AlLuO6Sc2 (space group P-6m2, No. 187) was studied in r²SCAN0, where its calculated min. direct gap equals 6.364 eV.
LaReSbBi (space group I4/mmm) was studied in MACE-MPA-0 (machine-learned potential), where its E_form equals -0.11 eV per atom.
rorisite (CaClF) was studied in AM05, where its calculated min. direct gap equals 5.768 eV.
cubic SZO (space group Pm-3m, No. 221) was studied in WC (remark: doubtful), where its orientationally averaged effective hole mass (harmonic average) equals 1.223 m0.
Within PBE, ordered Mg0.5Zn0.5O (space group P-6m2, No. 187) is found to have a cell parameter a of 3.507 Å, a unit-cell edge length c of 4.349 Å, a ρ_calc of 4.363 g cm⁻³ and a mean NN distance of 2.025 Å.
Within PBEsol, tin (space group Imma, No. 74) ((001)-plane biaxial strain: -4.5%, cell clamped out of plane) (remark: doubtful) is found to have a strain energy of 59.22 meV/atom.
Within rev-vdW-DF2, Ge2SSe (space group Pmn21) (+1.5% biaxial strain in the (010) plane) (remark: doubtful) is found to have an orientationally averaged effective hole mass (harmonic average) of 0.589 m0.
CuGaO4Si (space group I2_12_12_1, No. 24) (under 3 GPa pressure) was studied in rev-vdW-DF2, where its m_e* equals 0.59 m0.
Within SevenNet-0 (machine-learned potential), As2Ge2O2Zn3 (space group I4/mmm, No. 139) is found to have a frequency of the lowest Γ-point optical mode (negative values denote imaginary frequencies) of -321.3 cm^-1.
Within SCAN, lithium indium oxide (space group P-6m2, No. 187) is found to have a volume per atom of 12.2 Å³/atom.
PbSnSeTe (space group P4/mmm) (-2% uniaxial strain along [110]) was studied in LDA, where its volume per atom equals 28.7 Å³/atom.
Within r²SCAN+D3(BJ), β-bismuth monoiodide (space group C2/m, No. 12) (initial symmetry C2/m, configuration 1) (remark: doubtful: it includes the strain energy of another functional's geometry) is found to have an E_form of -0.52 eV per atom. Measurements on BiI (C2/m) find a formation enthalpy of -0.289 eV/atom (298 K).
BN (space group Fmm2) (+4.5% biaxial strain in the (010) plane, other dimensions held) was studied in GW (G0W0@PBE), where its calculated E_gap equals 4.56 eV. Measurements on unstrained BN (phase not stated) find a band gap of 6.0 eV (indirect).
HfZrTi2O8 (space group C2/m) was studied in r²SCAN, where its volume per atom equals 10.3 Å³/atom.
AuPb4 (space group Ccce) (started as Aea2) was studied in PBEsol, where its volume per atom equals 28.2 Å³/atom.
ordered In0.5Sc0.5N (space group P3m1, No. 156) was studied in PET-MAD-S 1.6 (machine-learned potential), where its volume per atom equals 15.0 Å³/atom.
NbS4Ti (space group Cmmm, No. 65) was studied in PBE, where its E_form equals -1.07 eV per atom.
GeO8Zr3 (space group Immm, No. 71) was studied in HSE06@PBE, where its calculated min. direct gap equals 3.845 eV.
Within r²SCAN, ordered In0.2Ga0.6Al0.2P (space group R3m, No. 160) ((0001)-plane biaxial strain: +0.75%) is found to have a cell parameter a of 3.949 Å, a unit-cell edge length c of 48.02 Å, a ρ_calc of 3.886 g cm⁻³, a mean NN distance of 2.379 Å, a smallest first-neighbour distance of phosphorus of 2.354 Å and a maximum first-shell bond length around phosphorus of 2.548 Å.
AlBGaSb3 (space group P3m1, No. 156) was studied in r²SCAN, where its calculated E_gap equals 0.00 eV.
Within HSE06@PBE, YLuO3 (space group P3m1) is found to have a calculated E_gap of 6.17 eV.
hexagonal magnesium diboride was studied in LDA, where its density of states at the Fermi level equals 0.232 states/eV per atom, its avg. Fermi velocity v_F equals 8.451 10⁵ m/s, its modulus of rigidity (Hill average) equals 130.5 GPa, its Hill-averaged Young's modulus equals 308.2 GPa, its C11 equals 454.1 GPa and its C12 equals 59.12 GPa. Experimentally, it has a shear modulus of 115.6 GPa (polycrystal, 295 K, resonant ultrasound spectroscopy) and a Young's modulus of 273.5 GPa (ceramic, resonant ultrasound spectroscopy).
Within HSE06@PBE, ordered CsPbCl1.5Br1.5 (space group Pmm2, No. 25) is found to have a calculated min. direct gap of 2.396 eV. Experiment gives CsPbCl1.5Br1.5 (alloy, Pnma) a band gap of 2.6 eV (diffuse reflectance).
Within PBE+D3(BJ), 1T-hafnium disulfide (uniaxial strain ε = -1% along [11-20]) is found to have a volume per atom of 21.4 Å³/atom.